formula	symmetry	case	method	remark	result	experiment
rutile GeO2	P42/mnm	(001) surface, 8.7 Å film	PBE+rVV10L	doubtful: it includes the strain energy of another functional's geometry	specific surface energy 2.09 J/m2	-
(100) tetragonal Li$_2$Sn$_5$ surface	P4/mbm	15.3 Å slab	DFT (PBEsol)	-	density of states N(E) averaged over approximately E$_F$ ± 0.2 eV 0.419 states/eV per atom	-
(001) tetragonal ZnSnSb$_2$ surface	P$\bar{4}$m2	9.4 Å slab	PBE+D3(BJ)	doubtful: it includes the strain energy of another functional's geometry	specific surface energy 0.45 J/m2	-
trigonal NbW$_3$S$_4$Se$_4$	P3m1	-	LAK	-	density of states N(E) averaged over approximately E$_F$ ± 0.4 eV 0.185 states/eV per atom	-
hexagonal Ti$_2$PBr	P$\bar{6}$m2	-	DFT (PBE)	-	Debye temperature from elastic wave velocities 433.5 K	-
(10$\bar{1}$0) 4H-SiC surface	-	d$_{slab}$ = 5.4 Å, hydrogen termination	DFT (PBE)	-	electron affinity χ 1.94 eV	-
MgCuO3	R-3, no. 148	(0001) face, film thickness 13.7 Å	r2SCAN+D3(BJ)	-	maximum local spin moment 0.829 Bohr magnetons	-
monoclinic AgCd$_2$CCl	Pm	nickel-on-silver substitution, substitution level 1/6	r2SCANh	-	calculated width of the largest electronic gap close to E$_F$ 1.062 eV; calculated HOMO-LUMO energy gap ΔE$_{HL}$ 1.062 eV; total magnetization of the cell 1 Bohr magnetons; maximum local spin moment 0.875 Bohr magnetons	-
Sr2MgB2O6	C2/m	(100) surface, 11.8 Å film	r2SCAN meta-GGA	-	specific surface energy 1.06 J/m2	-
monoclinic ordered Hf$_{0.5}$Ti$_{0.5}$S$_{0.5}$Se$_{1.5}$	C2/m	-	r2SCAN+D3(BJ)	-	volume 22.9 Å³/atom	-
(10$\bar{1}$0) h-BN-type MgO surface	-	15.2 Å slab	DFT (PBE)	-	ionization potential (IP) 5.23 eV	MgO (Fm-3m): ionisation energy = 9.1 eV (UPS)
half-Heusler HfPtGe	-	-	PET-MAD-S 1.6 (machine-learned potential)	-	longitudinal wave speed c$_L$ in a polycrystal 4.204 km/s; shear sound speed (polycrystalline) 2.062 km/s; Debye temperature from elastic wave velocities 257.8 K	-
hexagonal ScCu$_2$N$_2$Cl	P$\bar{6}$m2	strontium-on-scandium substitution, substitution level 1/4	r2SCAN meta-GGA	-	energy of substitution 3.68 eV	-
C	R-3	(10-11) surface, 10.2 Å film, hydrogen-capped	r2SCAN meta-GGA	-	calculated lowest direct bandgap 4.632 eV	C (Fd-3m): smallest direct gap = 7.06 eV (extrapolated to 0 K, by spectroscopic ellipsometry, on type IIa diamond, or 7.14 eV by another analysis of the spectra)
(11$\bar{2}$0) trigonal Si$_3$Ge$_2$Sn surface	P3m1	d$_{slab}$ = 4.0 Å, hydrogen termination	DFT-LDA	doubtful: it includes the strain energy of another functional's geometry	surface formation energy with respect to the bulk and H$_2$ molecules 0.039 J/m2	-
monoclinic ordered SnS$_{1.5}$Se$_{0.5}$	Cm	sheet, 4L	PBE+D3	doubtful	reciprocal of the direction-averaged inverse hole effective mass 0.465 mₑ	-
tetragonal La$_2$H$_5$	I4$_1$/amd	-	DFT (PBEsol)	-	length of lattice vector a 5.509 Å; unit-cell edge length c 11.24 Å	-
rhombohedral WSSe	R3m	-	DFT (PBE)	doubtful: it includes the strain energy of another functional's geometry	formation energy from the elements -0.67 eV per atom	-
Mg3CdO4	Pm-3m	-	PBE+D3	-	bulk modulus 137 GPa	-
rhombohedral ordered In$_{0.5}$Al$_{1.5}$O$_3$	R3	neutral indium vacancy, relative to the pure elements, supercell of 40 atoms	PET-OMat-S+D3(BJ) (machine-learned potential)	-	formation energy 7.72 eV	-
monoclinic ordered Ge$_{0.5}$Si$_{2.5}$N$_4$	Pm	aluminum-on-silicon substitution (site 4 of 5), doped with 20% aluminum	DFT (PBEsol)	doubtful	total magnetization of the cell 0.321 Bohr magnetons; maximum local spin moment 0.090 Bohr magnetons	-
monoclinic ordered InAl$_{0.5}$Ga$_{0.5}$O$_3$	Cm	neutral oxygen vacancy (site 4 of 6), relative to the pure elements, supercell of 30 atoms	MACE-MPA-0 (machine-learned potential)	-	formation energy 4.93 eV	-
orthorhombic GeSe	-	sheet, 2L	DFT-LDA	-	ionization potential (IP) 4.71 eV	GeSe (orthorhombic (GeS-type, Pnma)): ionisation energy = 5.47 eV (photoemission)
LiCd	-	(111) film, approximately 8 Å thick	DFT (PBEsol)	-	electron work function 4.06 eV	-
tetragonal Ga$_2$NAs	P$\bar{4}$m2	neutral nitrogen self-interstitial, relative to the pure elements, supercell of 32 atoms	DFT-LDA	doubtful: it includes the strain energy of another functional's geometry	formation energy 0.25 eV	-
rhombohedral ScAlO$_3$	R3c	-	DFT (PBE)	-	volume 10.0 Å³/atom	ScAlO3 (Pnma): volume = 9.30 Å³/atom (283 K, diffraction)
alpha-Sr3P2O8	R-3m	-	DFT (PBE)	-	length of lattice vector a 5.461 Å; unit-cell edge length c 20.03 Å	a = 5.39, c = 19.79 Å
(010) orthorhombic FeNiB$_2$ surface	Pmc2$_1$	11.7 Å slab	PET-OMAD-S (machine-learned potential)	-	specific surface energy 2.88 J/m2	-
rhombohedral LiHgP	R3m	selenium-on-phosphorus substitution, 12.5% Se doping, +3% biaxial strain in the (111) plane	r2SCAN meta-GGA	-	calculated HOMO-LUMO energy gap ΔE$_{HL}$ 0.000 eV	-
trigonal Si$_2$CGe	P3m1	-	DFT-LDA	-	density of states N(E) averaged over approximately E$_F$ ± 0.2 eV 0.191 states/eV per atom	-
orthorhombic Zn$_3$Ag$_5$	Amm2	-	r2SCAN meta-GGA	-	volume 16.1 Å³/atom	-
hexagonal TiS	P6$_3$/mmc	lead-on-titanium substitution, substitution level 1/18	r2SCAN meta-GGA	-	length of lattice vector a 3.325 Å; unit-cell edge length c 6.489 Å; average distance from the dopant site to its 6 nearest neighbors 2.735 Å; relative variation of the volume per atom 4.782 %	-